Computed values

According to DFT-PBEsol, a neutral vacancy on the Na sublattice (site 2 of 2) in InNa2S4Tl (P2/m, No. 10) (32-atom host supercell, chemical potentials taken from the elemental phases) has a formation enthalpy of 3.1 eV. At the r²SCAN+D3(BJ) level, a neutral Zr-on-Hf antisite defect (site 1 of 2) in Hf2S8TaZr (P2/m, No. 10) (periodic cell with 24 atoms) shows a D(E) averaged from about 0.4 eV below to about 0.4 eV above EF of 0.279 states/eV per atom. According to DFT-HSE06, a neutral Zn-on-Cd antisite (site 1 of 2) in MgCd2Zn3Se6 (Cm) (36-atom cell) has a computed largest gap near EF of 2.152 eV and a computed E_LUMO − E_HOMO of 2.152 eV. At the rMS-RPBEl level, a neutral H interstitial in MnAuO3 (P21/m) (30-atom cell) (remark: not the ground state) shows a total spin magnetic moment of the cell of 24.99 Bohr magnetons and a largest atomic spin magnetic moment of 3.977 Bohr magnetons. According to DFT-r2SCAN, a neutral Bi vacancy (6-fold site) in Au2Bi3 (P63/mmc) (30-atom cell, Au-rich) has a formation enthalpy of 0.9 eV. According to BEEF-vdW, the (001) surface of Ti5MnPt6 (Immm) (11.8 Å film) (remark: doubtful: it includes the strain energy of another functional's geometry) has a surface formation energy of 2.1 J/m2. At the DFT-HSE06 level, an As dopant on a Si site in Pd13Si2 (P-1, No. 2) (sublattice concentration 1/4) shows a D(E) averaged from about 0.4 eV below to about 0.4 eV above EF of 0.457 states/eV per atom. At the DFT-r2SCAN level, Pd substituting for Ag in Ag4Al (C2/m) (1 in 24) shows a D(E) averaged from about 0.4 eV below to about 0.4 eV above EF of 0.279 states/eV per atom. At the DFT-r2SCAN level, an Ag2BiIn3(110) slab (Fmm2, No. 42) (film 9.9 angstroms in thickness) shows an average distance from each atom to its closest neighbor of 2.850 Å, a vertical distance between the film's topmost and bottommost nuclei of 8.215 Å and a minimum distance between any two atoms of 2.721 Å. At the DFT-HSE06 level, a Hf3N(11-20) slab (P6_322, No. 182) (film 5.5 angstroms in thickness) shows a computed band gap of 0.0 eV. According to DFT-r2SCAN, a Ge dopant on a Ga site in CuGa2Hf6 (P-62m, No. 189) (sublattice concentration 1/6) (remark: doubtful) has a ΔE_sub of -0.5 eV. Measurements on bulk Ag3AuSe2 (I4132) find a band gap of 0.9 eV (powder, diffuse reflectance). At the DFT-HSE06 level, an Ag3AuSe2(10-10) slab (R32, No. 155) (film 6.3 angstroms in thickness) shows a computed minimum direct energy gap of 1.879 eV. At the DFT-PBEsol level, an AuCa4Zn(110) slab (P4/mmm, No. 123) (film 10.3 angstroms in thickness) shows a work function φ of 2.9 eV. At the r²SCAN+SOC level, a neutral vacancy on the Ga sublattice in GaIrRhTi (I-4m2, No. 119) (32-atom host supercell, chemical potentials taken from the elemental phases) (remark: doubtful: it includes the strain energy of another functional's geometry) shows a formation enthalpy of 2.8 eV. At the DFT-r2SCAN level, a Pd5Zn4Zr(110) slab (P4/mmm, No. 123) (film 8.5 angstroms in thickness) shows an average distance from each atom to its closest neighbor of 2.621 Å, a vertical distance between the film's topmost and bottommost nuclei of 6.670 Å and a minimum distance between any two atoms of 2.561 Å. According to HISS, Hg2MgS4Zn (P3m1, No. 156) has a computed largest gap near EF of 1.774 eV and a computed E_LUMO − E_HOMO of 1.774 eV. According to r²SCAN+rVV10, a Co2LaP2(100) slab (P4/nmm, No. 129) (film 8.0 angstroms in thickness) (remark: doubtful: it includes the strain energy of another functional's geometry) has a surface formation energy of 1.6 J/m2. According to DFT-PBEsol, a Gd dopant on a Ba site (site 1 of 2) in BaO3Ti (C222_1, No. 20) (sublattice concentration 1/6) (remark: doubtful: the result may have an error that comes from the set-up or the analysis) has a ⟨dNN⟩ (dopant site, 12-fold coordination) of 2.787 Å. According to GAM, a neutral Au-on-Pt antisite defect in Au6MgPt (C2/m, No. 12) (periodic cell with 32 atoms) has a D(E) averaged from about 0.4 eV below to about 0.4 eV above EF of 0.328 states/eV per atom. At the DFT-r2SCAN level, the (311) surface of L12 FePd3 (Pm-3m) (4.6 Å film) shows a D(E) averaged from about 0.2 eV below to about 0.2 eV above EF of 0.490 states/eV per atom and a largest atomic spin magnetic moment of 3.611 Bohr magnetons. According to TM, a Sb dopant on an Al site in Cr3Si-type AlNb3 (sublattice concentration 1/8) has a D(E) averaged from about 0.4 eV below to about 0.4 eV above EF of 1.225 states/eV per atom. At the r²SCAN+D3(BJ) level, a Ge dopant on a Ta site in Al2CTa3 (P4_132, No. 213) (sublattice concentration 1/12) shows a computed E_LUMO − E_HOMO of 0.000 eV. At the DFT-PBEsol level, a neutral vacancy on the Ti sublattice in CoMoTiV (F-43m, No. 216) (32-atom host supercell, chemical potentials taken from the elemental phases) shows a formation enthalpy of 3.5 eV. At the DFT-r2SCAN level, a Zr dopant on a Hf site in FeHf2Ir (Fm-3m, No. 225) (sublattice concentration 1/16) shows a cell length a of 6.434 Å, a ⟨dNN⟩ (dopant site, 8-fold coordination) of 2.799 Å and a relative change in volume per atom of 0.222 %.